DFT results

compound & symmetry & case & method & remark & theoretical band gap [eV] & experiment \\
\hline
Cu2InGaTe4 & I-4 & +2.25% biaxial strain in the (110) plane & HSE06 hybrid DFT & - & 1.0 & Cu2InGaTe4 (alloy, I-42d): band gap 1.27 eV (film, optical absorption) \\
BaCuIn & P-6m2 & - & HSE06 hybrid DFT & - & 0.0 & - \\
TaN (tantalum nitride) & P-62m & -0.8% biaxial strain in the (0001) plane & TM & - & 0.0 & unstrained TaN (ε, hexagonal, P-62m): band gap 0 eV (a metal, no gap) \\
SnBr2 & C2/m & -0.75% uniaxial strain along [100] & rVV10 & - & 1.7 & unstrained SnBr2 (Pnma): band gap 3.4 eV \\
stannite Cu2CdSiTe4 & - & - & evGW@r2SCAN & - & 1.0 & - \\
Pt3S2Se4 & P3m1 & - & optB88-vdW & - & 0.0 & - \\
Mg6GaSn & Amm2 & - & DFT (PBEsol) & - & 0.0 & - \\
GeSi3 & Cmcm & -2.25% biaxial strain in the (001) plane & evGW@r2SCAN & - & 0.7 & - \\
YPdHgGe2 & F222 & - & HSE06 hybrid DFT & - & 0.0 & - \\
CdHgTe2 & R3m & - & r2SCANh & - & 0.6 & - \\
WMoGeSi3 & P4/mmm & - & vdW-DF-cx & - & 0.0 & - \\
RuCuAl & Fmmm & - & r2SCAN meta-GGA & - & 0.0 & - \\
GaB2As2Sb & Imm2 & - & HSE06 hybrid DFT & - & 0.0 & - \\
VAsP & C2/m & - & r2SCAN0 & doubtful & 0.4 & - \\
SnSi3 & P-6m2 & +1% uniaxial strain along [0001], other dimensions held & DFT (PBEsol) & - & 0.0 & - \\
NaSr2AcTeSe3 & Pm & - & HSE06 hybrid DFT & - & 2.1 & - \\
Ba4Se3Te & I4/mmm & +0.5% uniaxial strain along [110] & WC & - & 1.6 & - \\
CsRbPb2Cl6 & Pmn21 & - & HSE06 hybrid DFT & - & 4.2 & - \\
InAl3AsSb3 & Cm & at 1 GPa & HSE06 hybrid DFT & - & 1.0 & - \\
KSbTe2 & P4mm & - & HSE06 hybrid DFT & - & 0.5 & - \\
GaAlN2 & I-42d & +0.8% biaxial strain in the (100) plane & HSE06 hybrid DFT & - & 4.2 & - \\
BaIn2Se4 & I422 & - & rev-vdW-DF2 & - & 1.9 & BaIn2Se4 (Fddd): band gap 2.62 eV (single crystal, 11 K, optical energy gap) \\
BaAg3Ge & I4mm & - & WC & - & 0.0 & - \\
CsPbSb & P3m1 & - & HSEsol & - & 0.7 & - \\
MgCd2ZnSe4 & Pm & - & optB88-vdW & - & 0.9 & - \\
Cd5HgTe6 & P3m1 & - & SOGGA11-X & - & 2.7 & - \\
PtZn2Cu4 & I4/mmm & - & r2SCAN meta-GGA & - & 0.0 & - \\
beta-yttrium disilicate & - & - & rev-vdW-DF2 & - & 4.8 & - \\
Mg2CdHgTe4 & I-4 & - & HSE06 hybrid DFT & - & 1.9 & - \\
FeSi-type cobalt monosilicide & - & -1.5% uniaxial strain along [111] & DFT-LDA & - & 0.0 & - \\
InGaAl2N4 & I-42m & +2.4% biaxial strain in the (001) plane, other dimensions held & evGW0@r2SCAN & - & 3.0 & - \\
Ga6PAs5 & C222 & on the lattice of Al6PAs5 & B1WC & - & 1.4 & - \\